First-principles data

GGA-PBE gives rock-salt ZnS a bulk modulus of 87 GPa. Experiment gives ZnS (Fm-3m) a bulk modulus of 85 GPa (high-pressure phase, powder, isothermal, extrapolated to zero pressure, derivative assumed 4, static compression).

MACE-MPA-0 (machine-learned potential) predicts that trigonal RuCoNiGe$_6$ [P3m1] has a bulk modulus of 121 GPa.

r²SCAN predicts that ZrO2 [P42/nmc] has a bulk modulus of 193 GPa. Experimentally, ZrO2 (phase not stated) has a bulk modulus of 212 GPa.

PET-OMat-S (machine-learned potential) predicts that monoclinic WTi$_3$O$_8$ [C2/m] has a bulk modulus of 210 GPa.

MACE-MPA-0 (machine-learned potential) gives tetragonal MnFeRh$_2$ [P4/mmm] a bulk modulus of 190 GPa.

MS2 gives body-centered cubic Nb a bulk modulus of 183 GPa. Experimentally, Nb (Im-3m) has a bulk modulus of 170.7 GPa (bcc, 298 K).

GFN1-xTB (tight binding) gives rhombohedral In$_2$Ga$_3$P$_5$ [R3m] a bulk modulus of 71 GPa.

RPBE predicts that Ba3GeTe4 [Pm-3m] has a bulk modulus of 30 GPa.

GGA-PBEsol gives Ca2LaRuO6 [R-3] (on the lattice of Ba2LaRuO6) a bulk modulus of 71 GPa.

Stillinger-Weber (force field) predicts that Hg4SSeTe2 [P3m1, No. 156] has a bulk modulus of 49 GPa.

DFT-LDA gives rhombohedral InAlSe$_3$ [R32] a bulk modulus of 75 GPa.

MACE-MPA-0 (machine-learned potential) gives Cd2InAl3O8 [Cm] a bulk modulus of 158 GPa.

MACE-MPA-0+D3(BJ) (machine-learned potential) gives tetragonal Zn$_4$GeSiO$_8$ [I$\bar{4}$] a bulk modulus of 125 GPa.

MACE-MPA-0 (machine-learned potential) predicts that orthorhombic TiCoPtAl [Pmmm] has a bulk modulus of 186 GPa.

PET-MAD-S 1.6 (machine-learned potential) gives In5PAs2Sb2 [R3m] a bulk modulus of 51 GPa.

PBE+D3(BJ) predicts that InS [P63/mmc] (on the lattice of InSe) has a bulk modulus of 12 GPa.

PBE+D3(BJ) predicts that hexagonal HgZnS$_2$ [P6$_3$mc] has a bulk modulus of 64 GPa.

GGA-PBEsol predicts that cubic Ag [Fm$\bar{3}$m] has a bulk modulus of 119 GPa. Experiment gives it a bulk modulus of 101 GPa.

GGA-PBE gives cubic YCl$_3$ [Pm$\bar{3}$m] a bulk modulus of 37 GPa.

MACE-MPA-0 (machine-learned potential) gives monoclinic NiAg$_2$Hg [C2/m] a bulk modulus of 84 GPa.

GGA-PBE gives Pd2GeSi [P4/mmm] a bulk modulus of 138 GPa.

SevenNet-0 (machine-learned potential) gives tetragonal LiAu$_6$Cd [P4/mmm] a bulk modulus of 104 GPa.

GFN1-xTB (tight binding) predicts that monoclinic In$_6$P$_5$As [Cm] has a bulk modulus of 65 GPa.

PET-MAD-S 1.6 (machine-learned potential) gives MgSnBi2 [R3m, #160] a bulk modulus of 29 GPa.